Formula & Symmetry & System & Method & Result & measured \\
\hline
SrPb2Bi & P4/mmm & (110) in-plane biaxial strain of -1.6% & PET-OMat-S (machine-learned potential) & strain energy 2.799 meV per atom; average in-plane stress (tensile positive) -0.863 GPa & - \\
Zr2NbCo2 & Immm & (001) in-plane biaxial strain of +3.6% & rVV10 & DOS within ~0.2 eV of E_F 0.905 states/eV per atom & - \\
rhombohedral tin monotelluride & - & - & PET-OMAD-S (machine-learned potential) & mean atomic volume 31 Å³ per atom & SnTe (Fm-3m): volume = 31.55 Å³/atom (diffraction) \\
GeSi5C6 & P3m1 & - & evGW0@PBEsol & calculated band gap E_g 2.6 eV & - \\